crystal; symmetry; system; lab value; theory; remark; result
GeSnS2Se2; -; two-dimensional crystal, +1.2% uniaxial strain along the shortest lattice vector; -; DFT (LDA); -; electron affinity χ 5.88 eV
CsInNb2O7; P4/mmm; -; -; DFT-PBE; -; E_form -2.14 eV/atom
In5GaAs6; P-4m2; -; -; DFT (LDA); -; cell volume per atom 26.4 Å3/atom
27R-silicon carbide; R3m; +0.8% [11-20] uniaxial strain; unstrained SiC (alpha, wurtzite, P63mc): hole mass = 1 m_e (300 K); DFT-PBEsol; -; "hole conductivity effective mass (directional harmonic mean) 0.627 m_e; strain energy per atom 0.890 meV per atom; uniaxial stress (tension positive) 3.660 GPa"
SbTaS2Se2; P-6m2; +0.5% [11-20] uniaxial strain; -; PBE+D3(BJ); -; "lattice constant a 3.488 angstrom; cell parameter along the c axis 12.41 angstrom; density ρ 6.644 g/cm^3; mean nearest-neighbor separation 2.629 angstrom; shortest S nearest-neighbour distance 2.649 angstrom; longest S–neighbour distance in the first coordination sphere 2.654 angstrom"
SrZnSi3; I4mm; on the lattice of SrAuSi3; -; LDA+SOC; doubtful; electronic DOS in a window of about ±0.2 eV centered on the Fermi energy 0.335 states/eV per atom
wurtzite boron nitride; -; ε_biax = +1.5% in the (10-10) plane; BN (hexagonal (h-BN), P63/mmc): smallest direct gap = 6.45 eV (film, doped, 300 K, photocurrent excitation spectroscopy); PW91; -; calculated minimum vertical band gap 8.103 eV
lutetium chromite (LuCrO3); Pnma; -; -; DFT-r2SCAN; "not the ground state; doubtful: it includes the strain energy of another functional's geometry"; E_form -3.18 eV/atom
Sr2HfRuO6; C2/m; ε_biax = -0.5% in the (100) plane; -; MACE-MPA-0 (machine-learned potential); -; cell volume per atom 13.2 Å3/atom
Ca4Se3Te; Cm; -; -; MACE-MPA-0+D3(BJ) (machine-learned potential); -; lowest zone-center optical phonon frequency (negative if imaginary) 28.16 1/cm
IrCo2Ni; P-6m2; -; -; DFT-PBEsol; -; "unscreened plasma frequency along c 4.551 eV; ρ0λ averaged over transport directions 6.518 10⁻¹⁶ Ω m²; basal-plane resistivity scaling figure of merit (ρ0λ) 6.085 10⁻¹⁶ Ω m²; ρλ along the c-axis 7.598 10⁻¹⁶ Ω m²"
Pb4S3Se; Imma; -; -; DFT-PBE; -; electron effective mass 0.14 m_e
α-beryllium sulfate; -; uniaxial ε_[110] = -3%, ε⊥ = 0; -; DFT-PBEsol; -; εs 4.4
1T-HfSe2; P-3m1; -; -; optB88-vdW; -; lowest zone-center optical phonon frequency (negative if imaginary) 101.3 1/cm
titanium carbide (TiC); Fm-3m; fixed VC cell; -; DFT-PBEsol; without LO-TO splitting; maximum zone-center phonon frequency (no LO-TO splitting) 660 1/cm
rutile germanium dioxide; -; -; electronic permittivity = 4.4 (along c), refractive index = 2.016 (crystalline, 6-coordinated Ge, at 589 nm, mean over crystal directions if anisotropic); DFT-PBEsol; -; "lowest zone-center optical phonon frequency (negative if imaginary) 150.7 1/cm; average high-frequency dielectric constant 4.409; isotropically averaged refractive index n(λ → ∞) 2.100"
ZrNbO4; P4/mmm; [110]–[001] shear strain: +1.12%; -; DFT-r2SCAN; -; calculated E_gap 0.00 eV
PbNbO3; Pm-3m; -; -; SevenNet-l3i5 (machine-learned potential); -; bulk modulus B 165 GPa
scandium niobate (ScNbO4); P-4m2; -; ScNbO4 (monoclinic wolframite-type, P2/c): band gap = 4.8 eV (powder, UV-vis diffuse reflectance); revPBE; -; calculated E_gap 1.83 eV
Ge3Si5; Pmm2; ε_biax = +1.5% in the (001) plane; -; SevenNet-0 (machine-learned potential); -; cell volume per atom 21.9 Å3/atom
Fe2GaO4; Imma; +1.2% biaxial strain in the (001) plane; -; DFT-PBE; -; "lattice constant a 5.903 angstrom; unit-cell parameter b 6.102 angstrom; cell parameter along the c axis 8.401 angstrom; density ρ 5.387 g/cm^3; mean nearest-neighbor separation 1.963 angstrom; shortest O nearest-neighbour distance 1.912 angstrom"
SnSc2Se4; -; sheet; -; DFT-PBEsol; doubtful: it includes the strain energy of another functional's geometry; E_form -1.27 eV/atom
silica (SiO2); P6322; -; SiO2 (P3221): volume = 12.57 Å³/atom (diffraction); DFT-PBE; -; cell volume per atom 16.2 Å3/atom
NiAs-type titanium arsenide; P63/mmc; -; -; DFT-r2SCAN; -; cell volume per atom 17.6 Å3/atom
sodium antimonide (Na3Sb); Pmm2; fixed Ag3Sb cell; -; DFT (LDA); doubtful; electronic DOS in a window of about ±0.2 eV centered on the Fermi energy 0.240 states/eV per atom
HfRuN2; P3m1; -; -; DFT-PBEsol; -; cell volume per atom 11.3 Å3/atom
ScIn2AlO6; Cm; +0.5% uniaxial strain along [100]; -; DFT-PBE; doubtful; hole conductivity effective mass (directional harmonic mean) 2.880 m_e
PtSe; P63/mmc; -; -; DFT-PBEsol; -; calculated E_gap 0.00 eV
AgCuIn; I4mm; -0.5% uniaxial strain along [001]; -; DFT-PBE; -; "electronic DOS in a window of about ±0.2 eV centered on the Fermi energy 0.254 states/eV per atom; average Fermi velocity 11.79 10⁵ m/s"
V3Co2NiSi3; P3m1; +1.6% [1-100] uniaxial strain; -; DFT-PBE; -; "electronic DOS in a window of about ±0.2 eV centered on the Fermi energy 0.461 states/eV per atom; spin polarization ratio near the Fermi energy 40.69 %; highest spin moment of any atom 0.523 Bohr magnetons; strain energy per atom 2.013 meV per atom; uniaxial stress (tension positive) 3.235 GPa"
NiAs-type platinum monobismuthide; -; -; a = 4.315, c = 5.49 Å (NiAs type); DFT-PBE; -; "lattice constant a 4.429 angstrom; cell parameter along the c axis 5.571 angstrom; density ρ 14.18 g/cm^3; mean nearest-neighbor separation 2.849 angstrom"
rock-salt indium antimonide; Fm-3m; -; -; DFT-r2SCAN; -; "electronic DOS in a window of about ±0.2 eV centered on the Fermi energy 0.607 states/eV per atom; average Fermi velocity 9.860 10⁵ m/s"